| Crystal | Symmetry | System | Theory | Remark | Result | experiment |
|---|---|---|---|---|---|---|
| CaAl2Sb | P4/mmm | - | DFT-HSE06 | - | density of states within about 0.2 eV of the Fermi level 0.442 states/eV per atom | - |
| ordered In0.5Ga0.5BN2 | #1 | - | DFT-HSE06 | - | theoretical band gap 3.18 eV | - |
| 1T''-VTe2 | C2/m | +2% biaxial strain in the (010) plane | r²SCAN+D3(BJ) | - | longest distance from V to its first shell of neighbours 2.819 Å; strain normal to the (010) plane -0.875 % | - |
| CoNiAgCu | #25 | ε_[001] = -1%, uniaxial | DFT (LDA) | - | theoretical band gap 0.00 eV | - |
| SiF4 | #15 | - | DFT (LDA) | doubtful | hole mass (harmonic mean over directions) 6.852 m_e | - |
| YSc2In2N5 | #44 | - | DFT-r2SCAN | - | theoretical band gap 1.62 eV | - |
| B19 VPt | - | pressure: 10 GPa | DFT-r2SCAN | - | longest distance from V to its first shell of neighbours 2.748 Å; change in volume -3.482 % | - |
| MgHgZn4Te6 | #156 | - | LDA+SOC | doubtful: it includes the strain energy of another functional's geometry | formation energy -0.37 eV per atom | - |
| CdIn2O4 | #111 | - | WC | - | formation energy -1.21 eV per atom | - |
| ordered Hf0.75Zr0.25Se2 | #166 | - | rev-vdW-DF2 | - | volume 25.7 Å³ per atom | - |
| AmCl3 | #176 | - | DFT-HSE06 | - | volume 25.2 Å³ per atom | volume = 24.86 Å³/atom (diffraction) |
| Rb2MnCl6 | #225 | uudd state | DFT-r2SCAN | - | magnetic moment 0.00 μB per atom | - |
| Mo2Al3 | #139 | - | DFT-r2SCAN | - | lattice constant a 3.327 Å; lattice constant c 13.79 Å; density 5.936 g/cm³; mean distance to the nearest neighbour 2.632 Å; shortest distance from Al to its first shell of neighbours 2.673 Å; longest distance from Al to its first shell of neighbours 2.925 Å | - |
| Al4N2AsSb | P-4m2 | on the lattice of Ga4N2AsSb | DFT-r2SCAN | - | density of states within about 0.2 eV of the Fermi level 0.202 states/eV per atom | - |
| PtZr3S6Se2 | #166 | - | DFT-PBEsol | - | lowest optical phonon at the zone centre (negative if imaginary) -121.2 cm⁻¹ | - |
| CaPt2Au4 | #139 | ε_[110] = +2.4%, uniaxial | PET-OMat-S (machine-learned potential) | - | volume 19.2 Å³ per atom | - |
| Nb2Ir2GaBi | I-42d | on the lattice of Nb2Co2GaBi | DFT-r2SCAN | doubtful | electron effective mass 0.22 electron masses | - |
| LuHf2NbO8 | #119 | - | AM05 | - | theoretical band gap 2.59 eV | - |
| MgZrN2 | I41/amd | - | DFT-r2SCAN | - | hole mass (harmonic mean over directions) 0.436 m_e; shear modulus (Hill average) 143.5 GPa; Young's modulus (Hill average) 347.2 GPa; elastic constant C11 414.4 GPa; elastic constant C12 134.0 GPa | - |
| Ti3Pd3Si2Ge | #174 | - | DFT-PBEsol | - | density of states within about 0.2 eV of the Fermi level 0.540 states/eV per atom | - |
| CdTiSO6 | #163 | - | DFT-PBEsol | without LO-TO splitting | highest zone-center phonon 815 cm⁻¹ | - |
| Ir3PdCu2 | #99 | - | BEEF-vdW | - | volume 14.1 Å³ per atom | - |
| MoRu3Ni2 | #38 | ε_[100] = -1%, uniaxial | DFT-r2SCAN | - | volume 12.9 Å³ per atom | - |
| LaScO3 | #156 | in the LaYO3 lattice | DFT-PBEsol | without LO-TO splitting | highest zone-center phonon 580 cm⁻¹ | - |
| Cu5Zn4In | P4/mmm | +1.6% uniaxial strain along [110] | DFT (LDA) | - | density of states within about 0.2 eV of the Fermi level 0.231 states/eV per atom | - |
| SrHfSb2O8 | P-3m1 | - | AM05 | doubtful | hole mass (harmonic mean over directions) 3.479 m_e | - |
| Zr2CrHf2Mn | #63 | - | DFT-PBEsol | - | formation energy 0.06 eV per atom | - |
| ordered Hg0.4Zn0.6Te | #119 | (001)-plane biaxial strain: +3%, cell clamped out of plane | DFT-r2SCAN | - | theoretical smallest direct gap 0.424 eV | - |
| ordered Hf0.75Zr0.25Fe2 | #160 | - | DFT-r2SCAN | - | density 10.19 g/cm³; mean distance to the nearest neighbour 2.629 Å; lattice constant a 4.983 Å; lattice constant c 24.41 Å; mean distance from the Zr site to its 16 nearest neighbours 2.958 Å | - |
| rhombohedral WS2 | - | - | DFT-HSE06 | - | theoretical band gap 1.63 eV | optical gap = 2.07 eV (3R) |
| C6HF2N3O6 | C2 | at 1.5 GPa | rVV10 | - | volume 11.3 Å³ per atom | - |
| ordered Mg0.5Zn0.5La2Ag | #166 | ε_[0001] = +1%, uniaxial | DFT-r2SCAN | - | volume 28.5 Å³ per atom | - |